{"formula": "NbTaI6Br2", "sg": "No. 5", "case": "+1.5% uniaxial deformation along [010]", "xc": "rVV10", "electron band mass [m₀]": 1.24}
{"formula": "In8Sb2AsP3", "sg": "Pm", "xc": "r2SCAN meta-GGA", "Sb-site bond length averaged over the 6 nearest neighbours [Å]": 3.042}
{"formula": "Ga2In5P5As2", "sg": "No. 44", "xc": "SevenNet-0+D3(BJ) (machine-learned potential)", "V/N [Å³/atom]": 24.6}
{"formula": "MgTaRh2", "sg": "P4/mmm", "xc": "GGA-PBEsol", "lowest optical phonon frequency at Γ (imaginary shown as negative) [1/cm]": 110.9, "reflectivity at 589 nm [%]": 51.77, "refractive index at a wavelength of 589 nm": 3.182, "Im(ñ) at 589 nm": 2.983, "refractive index at a wavelength of 193 nm": 1.342, "Im(ñ) at 193 nm": 2.496}
{"formula": "Na2MgGeS4", "sg": "I-42m", "xc": "PET-MAD-S 1.6+D3(BJ) (machine-learned potential)", "Hill-averaged shear modulus G_H [GPa]": 17.00, "VRH Young's modulus [GPa]": 44.19, "elastic constant C11 [GPa]": 55.20, "elastic constant C12 [GPa]": 26.06, "elastic constant C13 [GPa]": 15.02, "elastic constant C33 [GPa]": 119.9}
{"formula": "Ba2ScAgO4", "sg": "P4/mmm", "xc": "HSEsol", "calculated band gap E_g [eV]": 3.15}
{"formula": "ZrCaN2", "sg": "No. 166", "case": "fixed SrZrN2 cell", "xc": "BEEF-vdW", "calculated band gap E_g [eV]": 0.62}
{"formula": "Pb7Se6Te", "sg": "C2/m", "xc": "LAK", "remark": "doubtful: it includes the strain energy of another functional's geometry", "E_f [eV per atom]": -0.63}
{"formula": "Ag3LiNaKP2", "sg": "No. 160", "xc": "DFT-LDA", "remark": "doubtful: it includes the strain energy of another functional's geometry", "E_f [eV per atom]": -0.29}
{"formula": "Ge8SiC7", "sg": "No. 156", "case": "at 2 GPa", "xc": "r²SCAN+rVV10", "density of states within about 0.4 eV of the Fermi energy [states/eV per atom]": 0.226}
{"formula": "ordered Sn0.75Ge0.25O2", "sg": "No. 71", "xc": "MACE-MPA-0 (machine-learned potential)", "V/N [Å³/atom]": 11.8}
{"formula": "Ag8Al3Ga3", "sg": "Pm", "case": "Pm order with 58% unlike pairs", "xc": "HSE06 hybrid DFT", "density of states within about 0.4 eV of the Fermi energy [states/eV per atom]": 0.243}
{"formula": "ZrNiSi2", "sg": "Pmn21", "xc": "HISS+SOC", "density of states within about 0.2 eV of the Fermi energy [states/eV per atom]": 0.193}
{"formula": "Sr2MgCl6", "sg": "C2/m", "xc": "PET-MAD-S 1.6+D3(BJ) (machine-learned potential)", "lowest optical phonon frequency at Γ (imaginary shown as negative) [1/cm]": 57.26}
{"formula": "Co2O", "sg": "No. 58", "xc": "AM05", "density of states within about 0.4 eV of the Fermi energy [states/eV per atom]": 1.155, "near-E_F spin polarization [%]": -79.54, "maximum atom-resolved spin moment [μB]": 1.907}
{"formula": "HfSiO4", "sg": "F-43m", "case": "-1.2% uniaxial strain along [110]", "xc": "GGA-PBEsol", "remark": "without LO-TO splitting", "ω_max(Γ) [1/cm]": 1066, "experiment": "unstrained HfSiO4 (I41/amd): highest zone-centre phonon 1022 cm⁻¹ (powder, Raman spectroscopy)"}